crystal	space group	case	observed	theory	average volume per atom [Å³/atom]
cubic perovskite BaZrO3	-	-	volume 14.73 Å³/atom (diffraction)	PET-OMat-S (machine-learned potential)	15
ordered Mg0.5Cd0.5S	R-3m	+0.75% equibiaxial strain in (0001)	-	DFT (LDA)	18
berlinite (AlPO4)	-	-	volume 12.89 Å³/atom (diffraction)	DFT (LDA)	12
CsCl-type RuTi	-	-	volume 14.42 Å³/atom (diffraction)	DFT-r2SCAN	14